Within PBE, bcc iron is found to have a magnetization M of 2.18 μB per atom. Measurements on Fe (Im-3m) find a saturation moment per atom of 2.2 μB (bulk).

In2GaAlSb4 [Pm] (+1.6% biaxial strain in the (100) plane) was studied in PBEsol, where its strain energy equals 3.090 meV per atom and its direction-averaged in-plane stress σ_ip (positive for tension) equals 0.948 GPa.

Within PBEsol, Pt₂Pb₇Sn [Cm, No. 8] (+1% equibiaxial strain in (001)) is found to have a longest Pt bond length in the first coordination shell of 2.959 Å and an out-of-plane strain normal to (001) of -1.032 %.

Pb2ZrTiO6 [P4mm] was studied in SevenNet-0 (machine-learned potential), where its ΔH_f equals -2.41 eV atom⁻¹.

Ca2Si [Fm-3m] was studied in r2SCAN+D3(BJ), where its compression modulus equals 41 GPa.

Within PBEsol, rock-salt zirconium monocarbide [Fm3̄m, No. 225] is found to have an atomic volume of 12.7 Å³ per atom. When it is measured, the volume is 12.98 Å³/atom (298 K, diffraction).

LaYRu₄P₄ [C2/m, No. 12] was studied in MS2, where its DOS near E_F (about ±0.2 eV) equals 0.370 states/eV per atom.

Within PBE, WMoN₂ [P6̄m2, No. 187] (-1% equibiaxial strain in (0001)) is found to have an atomic volume of 10.2 Å³ per atom.

PbHfO₂S [P4/mmm, No. 123] (3 GPa) was studied in PBEsol, where its atomic volume equals 16.7 Å³ per atom.

Within PBEsol, a 2D sheet of ZrPI (isotropic in-plane strain of +1%) is found to have a m_h* (harmonic average over directions) of 0.341 m_e, a strain energy of 1.695 meV per atom and a mean normal membrane stress (tension positive) of 0.654 N/m.

Within r2SCAN+rVV10, PbSnSSe [Amm2, No. 38] (uniaxially strained by +0.8% along [100]) is found to have a calculated E_g (direct) of 0.972 eV.

Within LDA, Hg₅Se₂Te₃ [I4̄m2, No. 119] is found to have a ΔH_f of -0.15 eV atom⁻¹.

NaYBi [I4/mmm, No. 139] (-4.5% (001) biaxial strain, out-of-plane dimension fixed) was studied in revPBE, where its DOS near E_F (about ±0.2 eV) equals 0.557 states/eV per atom, its strain energy equals 44.70 meV per atom and its direction-averaged in-plane stress σ_ip (positive for tension) equals -5.491 GPa.

Within LDA, FeCo₂Ni [P4mm, No. 99] is found to have a magnetization M of 1.57 μB per atom.

Within GLLB-SC, a sheet of Mg2SnSe6S is found to have a calculated E_g (direct) of 2.863 eV.

Within r2SCAN, W2PtGe5 [P4/mmm] is found to have a ΔH_f of 0.59 eV atom⁻¹.

NaCoHf₂F₁₁ [C2/m, No. 12] was studied in PBE+U, where its ΔH_f equals -3.70 eV atom⁻¹.

face-centered cubic rhodium metal was studied in LDA, where its DOS near E_F (about ±0.2 eV) equals 1.326 states/eV per atom and its mean magnitude of the group velocity on the Fermi surface equals 6.060 10⁵ m/s.

Within LDA, MgAg₂La [Fm3̄m, No. 225] is found to have an atomic volume of 22.0 Å³ per atom.

Within PET-OMAD-S (machine-learned potential), Ti₂CdPb [Pmmm, No. 47] (+1.5% equibiaxial strain in (001)) is found to have a lowest optical phonon frequency at Γ (imaginary shown as negative) of 86.55 cm-1.

Within r2SCAN+D3(BJ), beta-Si3N4 [P63/m] is found to have a m_h* (harmonic average over directions) of 1.017 m_e.

Ti₃Cr₃Al₂C₄ [P3m1, No. 156] was studied in PBE, where its magnetization M equals 0.27 μB per atom.

MnNiF₄ [Cmmm, No. 65] (+2% equibiaxial strain in (001)) was studied in PBEsol, where its magnetization M equals 0.50 μB per atom.

Ag2CuSn [Pmm2] (+1% biaxial strain in the (010) plane) was studied in PBE+D3, where its DOS near E_F (about ±0.2 eV) equals 0.265 states/eV per atom and its direction-averaged in-plane stress σ_ip (positive for tension) equals 1.319 GPa.

Ta₅As₄ [I4/m, No. 87] was studied in AM05, where its DOS near E_F (about ±0.2 eV) equals 0.342 states/eV per atom.

Within r2SCAN, Ti4V3N7 [C2/m] (+2% uniaxial strain along [100], other dimensions held) is found to have a nearest-neighbor distance averaged over all atoms of 2.064 Å, a shortest N nearest-neighbour distance of 2.019 Å and a longest N bond length in the first coordination shell of 2.203 Å.

YAlGa₂N₄ [I4̄, No. 82] (uniaxially strained by +1.6% along [001]) was studied in PBEsol, where its calculated E_g (direct) equals 2.488 eV.

Pb₂ZrHfO₆ [I4mm, No. 107] was studied in SevenNet-l3i5 (machine-learned potential), where its lowest optical phonon frequency at Γ (imaginary shown as negative) equals -50.47 cm-1.

In₂GaAl₂N₅ [R3m, No. 160] was studied in PBE+D3, where its calculated E_g (direct) equals 0.758 eV.

Within PET-MAD-S 1.6 (machine-learned potential), Cu₃PSb [Pmm2, No. 25] (remark: doubtful: it relaxed to a cell whose proportions differ from the given one's by over 8%) is found to have a ΔH_f of 0.08 eV atom⁻¹.

Within MACE-MPA-0 (machine-learned potential), BAlSb₂ [R3m, No. 160] (-0.5% equibiaxial strain in (0001)) is found to have an atomic volume of 23.7 Å³ per atom.

SiGeO₄ [I4₁md, No. 109] (uniaxially strained by -2% along [001]) was studied in PBEsol, where its strain energy equals 5.757 meV per atom and its uniaxial stress (tension positive) equals -10.85 GPa.